PtNi2Zn [I-4m2, No. 119]; DFT-PBEsol; net magnetic moment μ 0.26 μB per atom
Na2TiCrS4 [P2/m, No. 10], on the lattice of Na2TiCrSe4; DFT-HSE06; net magnetic moment μ 0.50 μB per atom
Mn3ZnS2Te2 [R3m, No. 160]; DFT-r2SCAN (remark: not the ground state); net magnetic moment μ 1.87 μB per atom
GdGeO [C2/m, No. 12], on the lattice of GdSiO; DFT-PBEsol; net magnetic moment μ 0.00 μB per atom
Ta2AlCo5 [C222, No. 21], +2.4% uniaxial strain along [100]; optB86b-vdW; net magnetic moment μ 0.24 μB per atom
Y3Fe2Cd [P4/mmm, No. 123], on the lattice of Y3Fe2Zn; DFT-HSE06; net magnetic moment μ 0.92 μB per atom
spinel MgV2O4 [Fd-3m, No. 227], -1.6% uniaxial strain along [001]; MS-B86bl (remark: not the ground state); net magnetic moment μ 0.57 μB per atom
ScTiRuFe [F-43m, No. 216]; AM05; net magnetic moment μ 0.04 μB per atom
BaSrFe2N6 [Fm-3m]; DFT-PBEsol; net magnetic moment μ 0.59 μB per atom
Mn2CoAl [F-43m, No. 216]; N12 (remark: doubtful); net magnetic moment μ 0.50 μB per atom [expt.: saturation moment per atom 0.515 μB (polycrystal, 5 K, SQUID VSM magnetisation)]
Sc3TiCu4 [P4/mmm, No. 123]; WC; net magnetic moment μ 0.09 μB per atom
CoZn2 [P-3m1, No. 164]; r2SCAN+SOC; net magnetic moment μ 0.59 μB per atom
Eu2Cu2SiGe [P-6m2, No. 187], on the lattice of Ca2Cu2SiGe; mBEEF (remark: doubtful: it relaxed to a cell whose proportions differ from the given one's by over 8%); net magnetic moment μ 2.25 μB per atom
Ag2Pd2Ni [P2/m, No. 10]; SOGGA; net magnetic moment μ 0.14 μB per atom
CoWMo6 [C2/m]; DFT-PBEsol (remark: not the ground state); net magnetic moment μ 0.22 μB per atom
Mn3Sn2Al [Cmmm, No. 65]; DFT (LDA) (remark: not the ground state); net magnetic moment μ 1.46 μB per atom
NaCuAsO4 [I-4]; DFT-HSE06; net magnetic moment μ 0.14 μB per atom
Cd3Mn2SeTe4 [I-4m2, No. 119]; PBEsol+U (remark: not the ground state); net magnetic moment μ 1.00 μB per atom
Pt7Ni [Fm-3m, No. 225], +2% biaxial strain in the (001) plane; DFT (LDA) (remark: doubtful); net magnetic moment μ 0.18 μB per atom
ScTi [P-6m2, No. 187], 3 + 3 superlattice; DFT-r2SCAN; net magnetic moment μ 0.30 μB per atom
ZnCo3Ge2 [P6/mmm]; DFT (LDA); net magnetic moment μ 0.13 μB per atom
AgCuMnSiTe4 [I-4, No. 82]; HSEsol; net magnetic moment μ 0.62 μB per atom
Fe2Pt2Ga [C2/m, No. 12]; SCAN+rVV10 (remark: doubtful: it relaxed to a cell whose proportions differ from the given one's by over 8%); net magnetic moment μ 1.29 μB per atom
TiFeCuIn [F-43m, No. 216]; DFT-PBEsol (remark: not the ground state); net magnetic moment μ 0.30 μB per atom